Within DFT (r2SCAN), Ba2N2I in C2/c, #15 is found to have a lowest optical phonon frequency at Γ (imaginary shown as negative) of 54.82 1/cm.
Within HLE16, potassium barium tantalum oxide (KBa2TaO5) in Immm, #71 (remark: doubtful) is found to have an average electron effective mass of 1.26 m_e.
Within DFT (r2SCAN), sodium scandium bismuth oxide (NaScBi2O6) in R3, #146 (remark: without LO-TO splitting) is found to have a highest Γ-point phonon frequency of 565 1/cm.
Within DFT (r2SCAN), lanthanum titanium tantalum oxide (LaTiTaO6) in P-31c, #163 ((0001) plane strained biaxially by +0.5%) is found to have a volume of 14 Å³ per atom.
FrCdI2Cl in P4/mmm, #123 was studied in hybrid DFT (HSE06), where its E_f equals -1.3 eV atom⁻¹.
Within OFR2, Ta3NbRh4In2 intermetallic in Amm2, #38 ((010) plane strained biaxially by -0.8%) is found to have a density of states within about 0.2 eV of the Fermi energy of 0.772 states/eV per atom.
Within DFT-PBEsol, BeCu2Br4 in I-42m is found to have a calculated band gap of 1.9 eV.
InTaO4 in Cmmm (+1.5% biaxial strain in the (001) plane) was studied in hybrid DFT (HSE06), where its unit cell dimension a equals 6.848 angstrom, its unit-cell parameter b equals 7.103 angstrom, its c-axis lattice parameter equals 3.114 angstrom, its theoretical density equals 7.888 g/cm3, its mean distance to the closest neighbouring atom equals 2.012 angstrom and its d_min(In–first shell) equals 2.127 angstrom.
Within r2SCAN+SOC, Ti2TaAu intermetallic in Ama2, #40 is found to have a calculated band gap of 0.0 eV.
Al3P2As in I-4m2 was studied in SCAN+rVV10, where its volume equals 21 Å³ per atom.
In experiments on InP (sphalerite, F-43m), the band gap is 1.35 eV (at Γ). rock-salt indium phosphide in Fm-3m, #225 was studied in HSE12s, where its calculated band gap equals 0.0 eV.
LiYRhBi in F-43m was studied in DFT-PBEsol (remark: doubtful: the gap is so narrow that the bands may be crossed or inverted), where its calculated band gap equals 0.1 eV.
Cu2GeSe2Te in Imm2, #44 was studied in PET-MAD-S 1.6 (machine-learned potential), where its E_f equals -0.2 eV atom⁻¹.
Within DFT-PBEsol, GaAlTe3 in R3c is found to have an incompressibility of 57 GPa.
InSbF6 in C2/m, #12 ([100]–[010] shear strain: +2.25%) was studied in DFT (r2SCAN) (remark: doubtful: the cells may differ in a second way, such as a distortion that only some of them made, so their differences needn't come from the stated change), where its strain-induced change in total energy equals -0.388 meV atom⁻¹.
Within GW (G0W0 from r2SCAN), Zn2Si2PAs3 in C2 is found to have a calculated band gap of 1.7 eV.
cristobalite-type PNO in I2_12_12_1, #24 ((010) biaxial strain, ε∥ = +2%, ε⊥ = 0) was studied in DFT (r2SCAN), where its mean distance to the closest neighbouring atom equals 1.572 angstrom, its d_min(O–first shell) equals 1.599 angstrom and its longest O–neighbour distance in the first coordination sphere equals 1.599 angstrom.
Within WC, hafnium gallium aluminum nitride (Hf4GaAlN2) in P-6m2, #187 is found to have a density of states within about 0.2 eV of the Fermi energy of 0.317 states/eV per atom.
Within hybrid DFT (HSE06), RhPt2Zn intermetallic in Cmmm, #65 ((001) plane strained biaxially by -1.5%) (remark: without LO-TO splitting) is found to have a highest Γ-point phonon frequency of 243 1/cm.
Within SevenNet-0 (machine-learned potential), Na2Ga2OSe3 in C2 (remark: without LO-TO splitting) is found to have a highest Γ-point phonon frequency of 564 1/cm.
Within hybrid DFT (HSE06), Au2ZnGeTe2Se2 in P1 is found to have a calculated Eg^dir of 1.927 eV.
calcium cadmium silicide (CaCdSi) in P6_3/mmc, #194 was studied in DFT-PBEsol, where its volume equals 22 Å³ per atom.
As measured, SnSe2 (P-3m1) has a formation enthalpy of -124.7 kJ/mol (298 K). Within HSE06+D3(BJ), SnSe2 (tin diselenide) in Fd-3m, #227 (remark: doubtful: it includes the strain energy of another functional's geometry) is found to have an E_f of -0.4 eV atom⁻¹.
Within hybrid DFT (HSE06), scandium ruthenium rhodium boride (ScRuRh2B) in P4/mmm, #123 is found to have a density of states within about 0.2 eV of the Fermi energy of 0.332 states/eV per atom.
Within DFT-PBEsol, magnesium cadmium zinc telluride (Mg2Cd4ZnTe7) in R3m, #160 is found to have an E_f of -0.5 eV atom⁻¹.
Within hybrid DFT (HSE06), Cu4Co4Pt2MnNi in I4/mmm is found to have a calculated band gap of 0.0 eV.
Within DD-RSH-CAM, calcium magnesium selenide (CaMgSe2) in Cmcm, #63 (lattice fixed to that of CaMgS2) is found to have a calculated Eg^dir of 3.735 eV.
Within r2SCAN+SOC, LiTlGeF6 in P312, #149 is found to have an E_f of -2.7 eV atom⁻¹.
Within DFT (r2SCAN), CaIr2O6 in P-31m (remark: doubtful) is found to have an E_f of -1.4 eV atom⁻¹.
TaB3 in C2/m was studied in BEEF-vdW, where its volume equals 10 Å³ per atom.
Within DFT (r2SCAN), Sc2AuIn intermetallic in P4/mmm, #123 (at a pressure of 0.5 GPa) is found to have a volume change of -0.552 %.
Experiment gives LaNbO4 (C2/c) a volume of 13.85 Å³/atom (diffraction). LaNbO4 (lanthanum niobate) in P2/c, #13 was studied in SOGGA, where its volume equals 13 Å³ per atom.